Ta2AgAl (Pmmm) | PBEsol | cell volume per atom: 16.6 Å³ per atom
BaO2SSn (P4/mmm, #123) | PBEsol | cell volume per atom: 17.7 Å³ per atom
K2NiF4-type Ca2GeO4 (I4/mmm) | rigid-ion Morse (force field) | cell volume per atom: 11.7 Å³ per atom [expt.: Ca2GeO4 (Pnma): volume = 14.46 Å³/atom (295 K, diffraction)]
Hg2Zn5S6Se (R3m) | Stillinger-Weber (force field) | cell volume per atom: 21.6 Å³ per atom
Ge2Al2Te5 (P-3m1) | LDA | cell volume per atom: 25.5 Å³ per atom
O5TaV (I4mm, #107) | CHGNet 0.3.0 (machine-learned potential) | cell volume per atom: 17.5 Å³ per atom [expt.: O5TaV (Pnma): volume = 16.19 Å³/atom (diffraction)]
Bi2MgNi2Ti (R3m, #160), -2% biaxial strain in the (0001) plane | PET-MAD-S 1.6 (machine-learned potential) | cell volume per atom: 18.5 Å³ per atom
Cd3S2Se (P3m1, #156) | Stillinger-Weber (force field) | cell volume per atom: 25.8 Å³ per atom
HfO6Si2 (C222, #21) | r2SCAN | cell volume per atom: 16.8 Å³ per atom
rocksalt titanium(III) nitride (Fm-3m, #225), -2% biaxial strain in the (001) plane | GFN1-xTB (tight binding) | cell volume per atom: 9.0 Å³ per atom [expt.: unstrained TiN (Fm-3m): volume = 9.51 Å³/atom (diffraction)]
NbAl (Cmmm) | PBEsol | cell volume per atom: 16.4 Å³ per atom
AgMo (Cmmm, #65) | PBEsol | cell volume per atom: 15.7 Å³ per atom
rock-salt VH (Fm-3m) | WC | cell volume per atom: 7.5 Å³ per atom
mercury dibromide (P42/nmc, #137), -2% biaxial strain in the (001) plane | rev-vdW-DF2 | cell volume per atom: 32.9 Å³ per atom [expt.: unstrained HgBr2 (Cmc21): volume = 32.73 Å³/atom (diffraction)]
Ag3VO4 (C2/c) | r2SCAN | cell volume per atom: 14.5 Å³ per atom [expt.: volume = 14.58 Å³/atom (100 K, diffraction)]
AuCoO2 (R-3m, #166) | PBEsol | cell volume per atom: 10.8 Å³ per atom
BrCuI3In (Cm, #8) | PBE+D3(BJ) | cell volume per atom: 31.7 Å³ per atom
ordered GaSe0.5S0.5 (P-6m2, #187), -1% uniaxial strain along [1-100] | PET-OMAD-S+D3(BJ) (machine-learned potential) | cell volume per atom: 21.4 Å³ per atom
AlRh2 (I4/mmm, #139) | AM05 | cell volume per atom: 13.4 Å³ per atom
ScTaPt2 (Amm2) | MACE-MPA-0 (machine-learned potential) | cell volume per atom: 17.5 Å³ per atom
BiFeO3 (R3c), -1% biaxial strain in the (0001) plane | PBEsol (remark: not the ground state) | cell volume per atom: 11.4 Å³ per atom [expt.: unstrained BiFeO3 (R3c): volume = 12.47 Å³/atom (295 K, diffraction)]
AlTb3 (Pm-3m, #221), -1% uniaxial strain along [111] | PBE | cell volume per atom: 26.4 Å³ per atom
strontium dichloride (Pnnm, #58) | r²SCAN+D3(BJ)-ATM | cell volume per atom: 32.0 Å³ per atom [expt.: SrCl2 (Fm-3m): volume = 28.30 Å³/atom (diffraction)]
ordered Hf0.5Ti0.5O2 (I41md, #109) | PBE | cell volume per atom: 11.6 Å³ per atom